formula; symmetry; system; functional; remark; result; experiment
SrBaTi2O6 (strontium barium titanium oxide); P4/mmm, no. 123; under biaxial strain of +1% in the (001) plane; RPBE; -; calculated smallest direct gap 2.029 eV; SrBaTi2O6 (alloy, Pm-3m): smallest direct gap = 3.96 eV (film, optical transmittance)
W2SSe3; P-3m1, no. 164; 0.5 GPa; PBE+D3(BJ); -; volume 19.0 Å³/atom; -
TaTiSi2 (tantalum titanium silicide); Cmmm, no. 65; -; DFT-r2SCAN; -; density of states within about 0.2 eV of the Fermi level 0.459 states/eV per atom; -
SrF2 (strontium fluoride); Pnma, no. 62; -; PET-OMat-S (machine-learned potential); -; volume 15.4 Å³/atom; SrF2 (Fm-3m): volume = 15.54 Å³/atom (diffraction)
CrSeTe; P3m1, no. 156; -; DFT-r2SCAN; -; calculated band gap 0.00 eV; -
GeTe; -; free-standing 2D crystal, -1.5% in-plane biaxial strain; HSE06@PBE; -; electron affinity 3.29 eV; -
TiGeO4; Cmmm; -; PBEsol+U; -; bulk modulus 229 GPa; -
CoNi4Si10; Immm; -; WC; -; calculated band gap 0.00 eV; -
Ti3NiO6 (titanium nickel oxide); R3, no. 146; -; DFT-PBE; doubtful: the gap is so narrow that the bands may be crossed or inverted; calculated smallest direct gap 0.147 eV; -
GeSe; -; free-standing 2D crystal, +1% in-plane biaxial strain; DFT (LDA); -; electron affinity 3.61 eV; -
Li4Pt2AgAl intermetallic; R-3m, no. 166; -; DFT-r2SCAN; doubtful: it includes the strain energy of another functional's geometry; formation energy -0.46 eV/atom; -
W; Im-3m, no. 229; under biaxial strain of +0.75% in the (110) plane; EAM (force field); -; volume 15.6 Å³/atom; unstrained W (Im-3m): volume = 15.85 Å³/atom (298 K, diffraction)
K2Y2S3O; Pm, no. 6; -; DFT-PBEsol; doubtful; mean electron effective mass 0.58 m_e; -
CaCeFe2O6; R32; at 4 GPa; DFT-PBEsol; -; volume 10.4 Å³/atom; -
YInAl2O6 (yttrium indium aluminum oxide); P-3m1, no. 164; -; DFT-PBEsol; -; elastic Debye temperature 610.1 K; -
HfSiO4; Cmmm, no. 65; 1.5 GPa; DFT-PBEsol; -; static dielectric constant 21.3; HfSiO4 (I41/amd) at ambient pressure: static permittivity = 9.71 (powder, LCR meter at 1 MHz)
Ruddlesden–Popper Sr3V2O7; I4/mmm; -; revPBE; -; formation energy -2.76 eV/atom; -
NbMoSe2Te2; -; free-standing 2D crystal; DFT-r2SCAN; doubtful: it includes the strain energy of another functional's geometry; formation energy -0.57 eV/atom; -
TaNbSe2S2I4; -; free-standing 2D crystal, uniaxial strain of +3% in the sheet plane, transverse to the shortest primitive vector, no Poisson relaxation; HSE06@PBE; -; calculated smallest direct gap 2.245 eV; -
InBP2; R3m; +2% biaxial strain in the (0001) plane; PET-MAD-S 1.6 (machine-learned potential); -; volume 18.7 Å³/atom; -
HfTiN2F2; P-4m2, no. 115; -; rVV10; -; calculated smallest direct gap 2.300 eV; -
GeSi3; P3m1; at 2 GPa; DFT-PBEsol; -; volume 20.3 Å³/atom; -
Y2Sc3Al2InN8; Pmm2; -; DFT-r2SCAN; -; mean electron effective mass 0.36 m_e; -
HfTa2C3 (hafnium tantalum carbide); I4/mmm, no. 139; uniaxial [100] strain of +0.8%; DFT-PBE; -; "density of states within about 0.2 eV of the Fermi level 0.294 states/eV per atom; energy relative to the unstrained cell 1.046 meV/atom; uniaxial stress, positive in tension 3.529 GPa"; -